DFT results

As$_{4}$BeCdGe$_{2}$ (#82) | HSE06 | cell volume per atom 22 Å^3/atom
AlCuMg$_{2}$Se$_{4}$ (#121) | r2SCAN | cell volume per atom 24 Å^3/atom
Cs$_{8}$O (#87) | r2SCAN | cell volume per atom 102 Å^3/atom
HfN$_{4}$O$_{8}$Ta$_{4}$Ti (#4) | HSE06 | cell volume per atom 11 Å^3/atom
NaCa2Lu2AsSe2S2 (C2/m) | r²SCAN+rVV10 | cell volume per atom 23 Å^3/atom
Ni$_{6}$O$_{8}$Ti (#225) | r²SCAN+U+rVV10 | cell volume per atom 10 Å^3/atom
Ca$_{4}$F$_{3}$O$_{24}$Pb$_{3}$Ta$_{5}$Ti$_{3}$ (#1) | r2SCAN | cell volume per atom 13 Å^3/atom
Al$_{2}$FeGaMg$_{2}$O$_{8}$ (#17) | r²SCAN+U | cell volume per atom 10 Å^3/atom
Zr6WRe2 (Cmcm) | revTPSS | cell volume per atom 19 Å^3/atom
ZrTe5 (Cmcm) | r²SCAN+D4 | cell volume per atom 34 Å^3/atom
Cu$_{3}$S$_{4}$Si (#121) | r2SCAN | cell volume per atom 17 Å^3/atom
Cu$_{3}$InZn$_{3}$ (#107) | r2SCAN | cell volume per atom 14 Å^3/atom
rutile tin(IV) oxide (#136) | r²SCANh | cell volume per atom 12 Å^3/atom [experimental value: volume = 11.92 Å³/atom (diffraction)]
OSc$_{5}$Sn$_{3}$ (#193) | r²SCAN+rVV10 | cell volume per atom 20 Å^3/atom
C$_{4}$ScTa$_{4}$ (#87) | PBEsol | cell volume per atom 12 Å^3/atom
ScZrGeTe (R3m) | r2SCAN | cell volume per atom 23 Å^3/atom
Al$_{2}$O$_{6}$ScY (#164) | r2SCAN | cell volume per atom 11 Å^3/atom
As$_{3}$GaIn$_{2}$Mg$_{3}$Se$_{3}$ (#156) | HSE06 | cell volume per atom 27 Å^3/atom
C$_{3}$Ga$_{2}$Ti$_{5}$ (#166) | r2SCAN | cell volume per atom 13 Å^3/atom
C$_{4}$NNb$_{5}$ (#164) | r2SCAN | cell volume per atom 11 Å^3/atom
Ba$_{4}$Bi$_{2}$O$_{12}$PbSn (#83) | r2SCAN | cell volume per atom 16 Å^3/atom
Fe2O3 (Cmc21) | r²SCAN+U | cell volume per atom 16 Å^3/atom [experimental value: Fe2O3 (R-3c): volume = 10.06 Å³/atom (diffraction)]
Hf$_{2}$Mg$_{3}$Pt$_{6}$Ti (#139) | r2SCAN | cell volume per atom 17 Å^3/atom
BiCs$_{8}$O$_{12}$Pb$_{6}$Tl (#1) | HSE06 | cell volume per atom 28 Å^3/atom
NaSbTeO6 (P321) | r²SCAN+rVV10 | cell volume per atom 12 Å^3/atom
Ni$_{5}$O$_{6}$ (#12) | r²SCAN+U | cell volume per atom 10 Å^3/atom
BeCs$_{8}$O$_{16}$Ti$_{4}$Zn$_{3}$ (#82) | r2SCAN | cell volume per atom 18 Å^3/atom
Be$_{15}$FePd$_{2}$ (#156) | PBEsol | cell volume per atom 9 Å^3/atom
Co$_{2}$MnPt (#187) | r2SCAN | cell volume per atom 13 Å^3/atom
Be$_{2}$C$_{2}$Ta (#164) | r2SCAN | cell volume per atom 9 Å^3/atom
pyrite-type manganese diselenide (#205) | r2SCAN | cell volume per atom 22 Å^3/atom [experimental value: volume = 22.02 Å³/atom (diffraction)]
CuLiO$_{2}$ (#166) | r²SCAN+U | cell volume per atom 9 Å^3/atom